With r2SCAN+U, we obtain for PbSbO2Cl (Cmcm) an average volume per atom of 19.0 Å³/atom. In the lab, it shows a volume of 18.69 Å³/atom (diffraction).

Calculations on KNaZn2Sb2 (P-3m1) with r²SCAN yield an average volume per atom of 28.4 Å³/atom.

Calculations on trigonal Cu2As2Te3I2 (P-3m1, trigonal) with r2SCAN+rVV10 yield an average volume per atom of 27.7 Å³/atom.

With HSE06, we obtain for double perovskite NaBa2IO6 an average volume per atom of 14.5 Å³/atom.

Calculations on Ti3Mo3Si2B (P-62m) with r²SCAN yield an average volume per atom of 14.1 Å³/atom.

With r²SCAN, we obtain for hulsite (Fe3O2(BO3)) an average volume per atom of 9.8 Å³/atom. Measurements on it find a volume of 9.95 Å³/atom (diffraction).

Calculations on tetragonal ThOF (P4/nmm, tetragonal) with r²SCAN yield an average volume per atom of 15.7 Å³/atom.

Calculations on orthorhombic CsNaAu2S2 (Cmme, orthorhombic) with r2SCAN+rVV10 yield an average volume per atom of 26.9 Å³/atom.